Formula  Space group  Case  Method  Remark  Result  experiment
rhombohedral Sr3In4O9  R3, #146  -  hybrid DFT (HSE06)  -  V/N 14.6 A^3/atom  -
KHS  P21/m  -2.4% biaxial strain in the (001) plane  DFT (r2SCAN)  -  low-frequency dielectric constant 5.5  -
tetragonal Hg5SSe4  I4/mmm, #139  -  SevenNet-l3i5 (machine-learned potential)  -  formation energy per atom -0.03 eV/atom  -
orthorhombic Y3PS2  Immm, #71  -  MS1  -  electronic density of states near the Fermi level (within about 0.2 eV) 0.345 states/eV per atom  -
orthorhombic AgAlSTe  I212121, #24  -  DFT-PBEsol  without LO-TO splitting  maximum zone-center phonon frequency (no LO-TO splitting) 404 cm-1  -
1T-TiSe2  -  +3% shear strain between [1-100] and [0001]  rMS-RPBEl  -  electronic density of states near the Fermi level (within about 0.2 eV) 0.244 states/eV per atom; Fermi velocity averaged over the Fermi surface 3.400 10⁵ m/s  -
BaRh3Ge2  P6/mmm  -  DFT-PBEsol  -  G_Hill 72.79 GPa; polycrystalline Young's modulus (Hill) 186.4 GPa; stiffness matrix element C11 219.6 GPa; stiffness matrix element C12 63.70 GPa; stiffness matrix element C13 118.2 GPa; stiffness matrix element C33 265.8 GPa  -
monoclinic AgInGa4Te2S2Se4  P2, #3  -  DFT (LDA)  -  V/N 25.2 A^3/atom  -
tetragonal Si5C  I-4m2, #119  -  DFT (r2SCAN)  -  electronic density of states near the Fermi level (within about 0.2 eV) 0.031 states/eV per atom  -
C15 YIr2  -  -  hybrid DFT (HSE06)  -  formation energy per atom -0.89 eV/atom  formation enthalpy = -178 kJ/mol (give or take 0.029, by direct-synthesis calorimetry)
ScAl3N4  P3m1  -2% biaxial strain in the (0001) plane  DFT-PBEsol  -  V/N 11.1 A^3/atom  -
orthorhombic Si2Ge3C  Imm2, #44  +2.25% shear strain between [010] and [100]  DFT-PBEsol  -  computed band gap 0.00 eV  -
triclinic K2I2BrCl  P1, #1  -  DFT-PBEsol  -  crystal density 3.232 g/cc; average nearest-neighbor distance ⟨d_NN⟩ 3.000 Å; average distance between K and its 5 nearest neighbours 3.219 Å  -
Ba2PtSi  R3m  -  hybrid DFT (HSE06)  doubtful: it includes the strain energy of another functional's geometry  formation energy per atom -0.75 eV/atom  -
hexagonal TiIr3  P63/mmc, #194  -  DFT-PBEsol  -  electronic density of states near the Fermi level (within about 0.2 eV) 0.867 states/eV per atom; G_Hill 173.8 GPa; polycrystalline Young's modulus (Hill) 441.5 GPa; stiffness matrix element C11 574.7 GPa; stiffness matrix element C12 189.0 GPa; stiffness matrix element C13 186.1 GPa  -
orthorhombic Ta5Ru3  Cmmm, #65  -  SCAN  -  formation energy per atom -0.37 eV/atom  -
monoclinic NbTiGeSi3  C2, #5  on the lattice of HfTiGeSi3  DFT (r2SCAN)  -  EPC constant λ 0.220; electronic mean free path at room temperature 16.63 nm  -
Rh2In3  P-3m1  -2.4% uniaxial strain along [0001]  DFT (r2SCAN)  without LO-TO splitting  maximum zone-center phonon frequency (no LO-TO splitting) 222 cm-1  -
rhombohedral HfSnPtSe6  R3, #146  at 1.5 GPa  rVV10  -  V/N 24.4 A^3/atom  -
tetragonal LaTiCu2Ga  I-4m2, #119  -  hybrid DFT (HSE06)  -  frequency of the lowest Γ-point optical mode (negative values denote imaginary frequencies) 107.1 cm-1  -
B1 MgSe  -  -  DFT-PBEsol  -  V/N 20.2 A^3/atom  -
tetragonal MgSc2GeN4  I-42m, #121  -  DFT-PBEsol  -  low-frequency dielectric constant 11.4  -
tetragonal BaCrNiAs2  I-4m2, #119  -  SevenNet-l3i5 (machine-learned potential)  -  frequency of the lowest Γ-point optical mode (negative values denote imaginary frequencies) 64.54 cm-1  -
cubic ZrRu2Si  Fm-3m, #225  -2% uniaxial strain along [001]  DFT (r2SCAN)  -  V/N 14.6 A^3/atom  -